Computed values

PBEsol gives high quartz (SiO₂) (+0.8% uniaxial strain along [0001]) (remark: doubtful) a directional harmonic mean hole mass ⟨1/mh*⟩⁻¹ of 2.630 m_e. r2SCAN gives Al1 C1 Co1 Fe2 in P4/mmm (at 3 GPa) (remark: doubtful) an orbital magnetic moment of the most magnetic element of 0.033 μ_B. GW (G0W0@r2SCAN) gives F2 O2 Pd1 in P-1 (at 2 GPa) a computed VBM–CBM gap of 2.6 eV. PET-OMat-S (machine-learned potential) predicts that MgCd2Hg2S5 in R3m (at 2 GPa) has an atomic volume of 25 Å³/atom. r2SCAN+rVV10 predicts that cinnabar-type HgSe has an atomic volume of 26 Å³/atom. In experiments on HgSe (F-43m), the volume is 28.15 Å³/atom (diffraction). HSE06 predicts that Al4 Fe3 Mn1 in P4/mmm (remark: doubtful: it relaxed to a cell whose proportions differ from the given one's by over 8%) has a magnetization M of 1.4 μ_B/atom. r2SCAN gives Co1 Pd5 Pt1 in R3m an atomic volume of 14 Å³/atom. HSE06@PBE gives Al1 O4 P1 in P6₄22 (+2% biaxial strain in the (0001) plane) a computed minimum direct band gap of 7.447 eV.